DFT results

Ca3YTiNb3O12 (Pc), double counting: fixed, bands: pbesol, kelvin: 600 by PBEsol+DMFT at 600 K with a fixed double counting => magnetic ions' share of the states at the poorer edge of the gap by DMFT, taken as 0 if there is no gap or a wide band sets it 0.00 %
Mn2LiN3 (#36), double counting: following, bands: pbesol, kelvin: 600 by PBEsol+DMFT at 600 K, paramagnetic => paramagnet's gap by DMFT 0.0 eV, paramagnet's largest lasting local moment along one axis by DMFT 1.90 μB, largest instantaneous local moment along one axis by DMFT 2.61 μB
Fe2TaAs3 (#31) by r2SCAN+rVV10 => net magnetic moment 0.12 μB/atom
InB (#4) by r²SCAN => volume 17.6 Å³/atom
AuPd2Fe (#123), double counting: fixed, bands: r2scan, kelvin: 600 by r2SCAN+DMFT at 600 K with a fixed double counting => magnetic ions' share of the states at the poorer edge of the gap by DMFT, taken as 0 if there is no gap or a wide band sets it 0.00 %, mean lasting moment of the Fe atoms by DMFT 2.99 μB
Al2O3 (alumina) (#166), (10-14) facet by r²SCAN => surface energy 0.25 J/m2; vs experiment: Al2O3 (phase not stated): mean surface energy 0.905 J/m² (polycrystal)
Au2BaSiS4 (#23) by r²SCAN => density 5.77 g/cm³, energy above competing phases 26 meV/atom, cohesive energy 4.17 eV/atom
L12 Ni3Pd (Pm-3m) by r²SCAN => net magnetic moment 0.68 μB/atom; vs experiment: Ni0.75Pd0.25 (alloy, Fm-3m): saturation moment per atom 0.59 μB
CaPbSb2O8 (P-1) by r²SCAN => density 6.67 g/cm³, energy above competing phases 49 meV/atom, cohesive energy 4.47 eV/atom
Cu3ScO6 (Cmmm) by r2SCAN+U => shear modulus 79 GPa, Young's modulus 208 GPa
ScBe3N3 (#194) by r²SCAN => bulk modulus 215 GPa
IrInO (#14) by r²SCAN => formation energy -0.98 eV/atom
Rh3CoFe4 (#229) by r²SCAN => bulk modulus 205 GPa
YIn2N3 (P3m1) by r²SCAN (remark: the magnetic order is undecided) => largest atomic moment 0.23 μB, magnetisation 0.00 T, size of the spin polarisation at Fermi level 61 %, lead of parallel spins over the best other order 2 meV per magnetic atom
IrCo2O4 (#58) by r2SCAN+U => volume 11.2 Å³/atom
Cu4SrO3 (#2) by r²SCAN => net magnetic moment 0.00 μB/atom
Ba2VP4 (I-42d) by r²SCAN => formation energy -0.88 eV/atom
Ta3Ge (Pnma), no spin by r²SCAN => density 14.85 g/cm³, cohesive energy 7.27 eV/atom, states at Fermi level 0.366 per eV per atom; vs experiment: Ta3Ge (Fe3P type, I-4): density 14.83 g/cm³ (X-ray density, X-ray powder diffraction)
ScSiH (Cmcm) by r²SCAN => net magnetic moment 0.00 μB/atom
CuAgCaCl4 (#91) by r²SCAN => net magnetic moment 0.00 μB/atom
VTi2TeSe4 (#194) by r2SCAN+rVV10 => formation energy -0.94 eV/atom
Li3VO4 (Pmn21) by r²SCAN => calculated least direct gap 4.46 eV; vs experiment: optical gap 3.87 eV (single crystal, UV-visible transmission edge)
Sn3Mg2O8 (#186) by r²SCAN => density 5.61 g/cm³, energy above competing phases 67 meV/atom, cohesive energy 4.91 eV/atom
Cu2MoO6 (C2) by r²SCAN => density 4.12 g/cm³, energy above competing phases 80 meV/atom, cohesive energy 4.58 eV/atom